First-principles data

orthorhombic CoF3 in C2221
functional: r²SCANh
calculated lowest direct bandgap: 3.07 eV
crystal density: 4.29 g/cc
measured: CoF3 (phase not stated): density = 3.88 g/cm³ (hexagonal crystals)

tetragonal Bi2MnCa in P4/nmm
functional: r²SCAN+rVV10
largest atomic magnetic moment: 4.23 μB
magnetization: 0.00 T
magnitude of the spin polarization at the Fermi level: 0.0 %
FM stabilisation energy against the most favourable competing order: -265 meV per magnetic atom
measured: ordered moment = 3.73 μB (for Mn, at 10 K, by neutron diffraction, on a powder)

LiReO4 in Cm
functional: DFT-PBE
calculated band gap: 4.11 eV

orthorhombic OsNi2W2Si in Cmcm
functional: DFT (r2SCAN)
bulk modulus: 310 GPa